Relaxed structures from a DFT study of Cr on Ga's site in Ga2O3 (R-3c)

They can include metastable forms and reference structures, such as a clean host or a free molecule. Learned potentials proposed many of the starting structures, and made any amorphous part.

A periodic cell (CrGa31O48, charge +2, net moment 1 μB), relaxed in HSE06 with forces of up to 0.10 eV/Å left:
80
Lattice="-4.9855 -8.6352 0 -9.971 0 0 -4.9855 -2.8784 -8.9624" pbc="T T T"
Ga -12.354 -4.292 -8.759
Ga -14.945 -8.647 -8.659
Ga -10.01 -8.628 -8.694
Ga -7.456 -4.328 -8.669
O -16.718 -8.786 -7.859
O -9.23 -7.079 -7.853
O -14.224 -7.004 -7.857
O -11.489 -5.731 -7.857
O -11.718 -2.724 -7.855
O -13.943 -10.084 -7.847
O -11.729 -8.763 -7.839
O -6.449 -5.756 -7.835
O -9.191 -4.446 -7.849
O -14.213 -4.146 -7.761
O -6.58 -2.767 -7.794
O -9.154 -10.131 -7.73
Ga -12.469 -7.166 -7.035
Ga -7.509 -7.207 -7.03
Ga -9.955 -2.887 -7.021
Cr -4.952 -2.898 -6.98
Ga -17.407 -10.066 -6.408
Ga -12.474 -10.037 -6.404
Ga -15.025 -5.842 -6.353
Ga -9.974 -5.756 -6.424
O -13.257 -5.851 -5.652
O -10.728 -10.253 -5.586
O -15.694 -10.215 -5.603
O -13.238 -8.483 -5.606
O -8.25 -8.525 -5.622
O -15.971 -7.253 -5.59
O -10.967 -7.196 -5.616
O -8.23 -5.893 -5.619
O -10.737 -4.187 -5.616
O -5.728 -4.18 -5.626
O -8.443 -2.875 -5.618
O -13.478 -2.848 -5.618
Ga -9.97 -8.633 -4.79
Ga -12.469 -4.326 -4.786
Ga -7.497 -4.32 -4.784
Ga -14.954 -8.657 -4.746
Ga -12.466 -7.207 -4.194
Ga -7.48 -7.209 -4.18
Ga -9.979 -2.887 -4.191
Ga -4.996 -2.876 -4.122
O -11.476 -8.645 -3.385
O -14.199 -7.327 -3.361
O -9.206 -7.333 -3.368
O -11.726 -5.638 -3.377
O -6.726 -5.624 -3.387
O -8.997 -4.311 -3.359
O -4.014 -4.33 -3.364
O -11.716 -3.018 -3.378
O -6.736 -3.013 -3.351
O -9.218 -1.316 -3.352
O -4.217 -1.311 -3.352
O -6.495 -8.649 -3.344
Ga -9.974 -5.767 -2.567
Ga -5.008 -5.774 -2.553
Ga -7.479 -1.426 -2.58
Ga -2.478 -1.457 -2.542
Ga -9.926 -8.648 -1.961
Ga -12.498 -4.347 -1.963
Ga -14.954 -8.637 -1.93
Ga -7.48 -4.298 -1.947
O -8.192 -8.772 -1.088
O -13.206 -8.745 -1.102
O -10.677 -7.087 -1.138
O -5.754 -7.071 -1.117
O -13.458 -5.791 -1.089
O -8.466 -5.724 -1.12
O -10.763 -4.51 -1.143
O -5.743 -4.448 -1.13
O -3.224 -2.764 -1.121
O -8.256 -2.718 -1.076
O -10.914 -1.457 -1.083
O -5.94 -1.45 -1.148
Ga -12.386 -7.185 -0.363
Ga -10.018 -2.981 -0.391
Ga -7.494 -7.158 -0.328
Ga -4.954 -2.893 -0.302

A periodic cell (CrGa31O48, charge +2, net moment 1 μB), relaxed in DD-RSH-CAM with forces of up to 0.15 eV/Å left:
80
Lattice="-4.9855 -8.6352 0 -9.971 0 0 -4.9855 -2.8784 -8.9624" pbc="T T T"
Ga -12.351 -4.289 -8.761
Ga -14.945 -8.647 -8.666
Ga -10.014 -8.627 -8.697
Ga -7.454 -4.327 -8.672
O -16.72 -8.788 -7.859
O -9.23 -7.079 -7.855
O -14.224 -7.003 -7.857
O -11.49 -5.73 -7.858
O -9.191 -4.446 -7.85
O -11.716 -2.723 -7.858
O -13.944 -10.084 -7.849
O -11.731 -8.76 -7.842
O -6.452 -5.758 -7.838
O -6.583 -2.764 -7.786
O -9.161 -10.137 -7.724
O -14.226 -4.136 -7.743
Ga -12.469 -7.167 -7.029
Ga -7.51 -7.207 -7.024
Ga -9.954 -2.888 -7.016
Cr -4.953 -2.89 -6.969
Ga -17.406 -10.064 -6.412
Ga -12.476 -10.042 -6.414
Ga -15.026 -5.842 -6.358
Ga -9.973 -5.755 -6.43
O -10.725 -10.258 -5.593
O -15.695 -10.215 -5.603
O -13.235 -8.486 -5.606
O -8.248 -8.524 -5.62
O -15.97 -7.25 -5.589
O -10.966 -7.195 -5.616
O -13.258 -5.854 -5.65
O -8.23 -5.894 -5.618
O -10.736 -4.187 -5.615
O -5.727 -4.173 -5.631
O -8.445 -2.874 -5.614
O -13.481 -2.848 -5.622
Ga -9.968 -8.632 -4.786
Ga -12.467 -4.33 -4.779
Ga -7.498 -4.319 -4.78
Ga -14.954 -8.657 -4.744
Ga -12.465 -7.21 -4.198
Ga -7.477 -7.208 -4.184
Ga -9.979 -2.886 -4.195
Ga -4.995 -2.876 -4.119
O -11.473 -8.646 -3.387
O -14.2 -7.328 -3.362
O -9.205 -7.335 -3.369
O -11.726 -5.64 -3.377
O -6.725 -5.621 -3.389
O -8.995 -4.311 -3.358
O -4.013 -4.33 -3.365
O -11.717 -3.019 -3.379
O -6.736 -3.013 -3.351
O -9.217 -1.315 -3.352
O -4.216 -1.31 -3.353
O -6.494 -8.649 -3.345
Ga -9.973 -5.768 -2.564
Ga -7.477 -1.426 -2.575
Ga -5.007 -5.774 -2.549
Ga -2.477 -1.458 -2.538
Ga -9.926 -8.648 -1.964
Ga -12.496 -4.347 -1.966
Ga -14.955 -8.638 -1.935
Ga -7.48 -4.3 -1.95
O -8.191 -8.772 -1.089
O -13.204 -8.749 -1.103
O -10.678 -7.086 -1.14
O -5.753 -7.069 -1.119
O -13.458 -5.792 -1.088
O -8.467 -5.728 -1.121
O -10.762 -4.511 -1.145
O -5.743 -4.448 -1.131
O -3.223 -2.764 -1.123
O -8.256 -2.716 -1.073
O -10.915 -1.46 -1.085
O -5.939 -1.449 -1.149
Ga -12.385 -7.187 -0.363
Ga -10.021 -2.985 -0.389
Ga -7.492 -7.159 -0.324
Ga -4.954 -2.891 -0.299
